{"formula": "Mn3Ta2O8", "sg": "I41/a", "case": "on the r2SCAN+U structure", "xc": "r²SCAN0", "computed energy band gap [eV]": 5.02}
{"formula": "Na2Ga2GeS6", "sg": "Fdd2", "measured": "band gap = 3.1 eV", "xc": "HSEsol", "computed energy band gap [eV]": 3.88}
{"formula": "Li2SO4·H2O", "sg": "P21", "xc": "PBE0", "computed energy band gap [eV]": 8.35}
{"formula": "K2CuGa3Se6", "sg": "C2/c", "case": "geometry from r2SCAN plus rVV10 nonlocal correlation", "xc": "DD-r²SCANH with spin-orbit coupling", "computed energy band gap [eV]": 2.80}